Simulation summary

At the PBE level, a 2D form of SnS (tin(II) sulfide) shows an E_vac − E_CBM of 3.16 eV. At the PET-OMat-S (machine-learned potential) level, CoPtNiAl (No. 47) shows a V/N of 12.6 Å³ per atom. At the PBE level, ScAlN₂ (No. 166) shows a mean high-frequency relative permittivity of 7.980. According to PBEsol, ScInSi₂O₇ (No. 5) (at 12 GPa) has a unit-cell parameter a of 6.475 Å, a unit-cell parameter b of 8.273 Å, a c-axis lattice parameter of 4.630 Å, a crystal density of 4.483 g/cm3, a mean nearest-neighbour distance of 1.702 Å and a shortest Sc–X distance (X in the first shell) of 2.032 Å. According to PBEsol, MoTiCr₂N₄ (No. 10) (on the lattice of HfTiCr2N4) has a net magnetization of 0.49 μ_B/atom. At the PBEsol level, ZnSnO2 (P4/nmm) shows a unit-cell parameter a of 3.903 Å, a c-axis lattice parameter of 8.672 Å, a crystal density of 5.432 g/cm3 and a mean nearest-neighbour distance of 2.122 Å. At the LDA level, fluorite-type PtSn₂ shows an elastic stiffness c44 of 23.32 GPa. At the PET-OMat-S (machine-learned potential) level, Ba2LaRuSe6 (R-3) (at 1.5 GPa) shows a V/N of 28.9 Å³ per atom. According to PET-OMAD-S (machine-learned potential), CsGaS₂-mC16 (-1.2% biaxial strain in the (001) plane) has a strain energy per atom of 0.783 meV atom⁻¹ and a mean biaxial stress (tension positive) of -0.353 GPa. According to LDA, CoNiGeSi (No. 26) (-2.25% biaxial strain in the (100) plane) has an electronic DOS in a window of about ±0.2 eV centered on the Fermi energy of 0.302 states/eV per atom. At the PBEsol+U level, CrNbO4 (Cmmm) (no spin) (remark: doubtful: it includes the strain energy of another functional's geometry) shows a total energy with respect to the ferromagnetically initialized calculation of 2731 meV per Cr atom. At the PET-OMAD-S (machine-learned potential) level, half-Heusler TiCoAs (+4.5% shear strain between [001] and [110]) shows a strain energy per atom of 7.945 meV atom⁻¹ and a shear stress component of 3.980 GPa. Measurements on Ga2AlN3 (alloy, P63mc) find a band gap of 4.09 eV (film, photoluminescence peak). According to PBE+D3(BJ), Ga2AlN3 (Cm) (+3% uniaxial strain along [100]) has a computed minimum direct band gap of 2.448 eV. According to r2SCAN, Ba₂HfRuO₆ (No. 225) (+1.5% uniaxial strain along [001]) has a net magnetization of 0.20 μ_B/atom. At the PBE+U level, Mg15Eu6Cd8C (Fm-3m) shows a net magnetization of 1.45 μ_B/atom. At the MEAM (force field) level, hcp Y (P63/mmc) (+2.4% biaxial strain in the (0001) plane, other dimensions held) shows a strain energy per atom of 12.07 meV atom⁻¹ and a mean biaxial stress (tension positive) of 2.299 GPa. When NaTaO3 (Pnma) at ambient pressure is measured, the static permittivity is 113.8 (polycrystal, microwave measurement at 3.52 GHz). According to PBEsol, orthorhombic sodium tantalum oxide (No. 62) (at 4 GPa) has a static εr of 96.8. At the PBE level, ZrSn₃S₈ (No. 166) (+0.8% uniaxial strain along [0001]) shows a min. optical phonon freq. at Γ (imag. as negative) of -28.83 cm⁻¹. According to r2SCAN, CdSbBiS (No. 129) (at 3 GPa) has a unit-cell parameter a of 4.584 Å, a c-axis lattice parameter of 9.428 Å, a crystal density of 7.966 g/cm3, a mean nearest-neighbour distance of 2.837 Å and an average distance from the Cd site to its 4 nearest neighbors of 3.003 Å. According to PBE, K₂AuSbCl₆ (No. 225) has an electron effective mass of 0.28 mₑ. At the PBE level, ZrTiSiGe (No. 6) (+1.6% uniaxial strain along [010]) shows a computed band gap Eg of 0.00 eV. At the r2SCAN level, GaAl₂BAs₄ (No. 8) (+0.8% uniaxial strain along [100]) shows an electron effective mass of 0.20 mₑ. At the MACE-MPA-0 (machine-learned potential) level, Al7Ge2Si7 (P3m1) shows a Voigt–Reuss–Hill shear modulus of 12.42 GPa, a VRH Young's modulus of 34.75 GPa, an elastic stiffness c11 of 59.80 GPa, an elastic stiffness c12 of 45.63 GPa, an elastic stiffness c13 of 53.46 GPa and an elastic stiffness c33 of 132.9 GPa. In experiments on ZnRh2O4 (Fd-3m), a = 8.54 Å (powder). According to r2SCAN, spinel zinc rhodium oxide has a crystal density of 7.166 g/cm3, a mean nearest-neighbour distance of 2.011 Å, a unit-cell parameter a of 8.533 Å and an average distance from the Zn site to its 4 nearest neighbors of 1.994 Å. At the HSE06@PBE level, Mg₃CdO₄ (No. 8) (at 6 GPa) shows a computed minimum direct band gap of 3.088 eV. According to PBE, Bi₂FeAlO₆ (No. 225) (remark: doubtful) has a net magnetization of 0.10 μ_B/atom. According to PBEsol, Pt6PbSi2 (P-62m) (on the lattice of Pt6GeSi2) has an electronic DOS in a window of about ±0.2 eV centered on the Fermi energy of 0.212 states/eV per atom. Experimentally, CoPt (P4/mmm) has an ordered moment of 1.7 μB (for Co, on a powder). At the r2SCAN level, L10 CoPt (spins ferromagnetic) shows an electronic DOS in a window of about ±0.4 eV centered on the Fermi energy of 0.824 states/eV per atom, a spin polarization near the Fermi level of -67.65 % and a maximum site-projected spin moment of 2.204 Bohr magnetons. According to PBE+SOC, GeSc₂Se₂Te₂ (No. 119) (remark: doubtful: it includes the strain energy of another functional's geometry) has a heat of formation of -0.99 eV atom⁻¹. Measurements on Fe2TeO6 (P42/mnm) find a volume of 10.71 Å³/atom (diffraction). At the PBEsol level, inverse trirutile iron tellurate (spins alternating (100) planes) shows a V/N of 10.6 Å³ per atom. At the PBEsol level, LiFeN (P63mc) (+1.5% uniaxial strain along [0001]) shows a unit-cell parameter a of 2.931 Å, a c-axis lattice parameter of 8.543 Å, a crystal density of 4.013 g/cm3, a mean nearest-neighbour distance of 1.918 Å, a shortest Fe–X distance (X in the first shell) of 1.759 Å and a distance from iron to the furthest atom in its first coordination sphere of 1.759 Å. According to r2SCAN, RuCo2NiSi8 (P2/m) (-2.4% biaxial strain in the (100) plane) has an electronic DOS in a window of about ±0.4 eV centered on the Fermi energy of 0.326 states/eV per atom.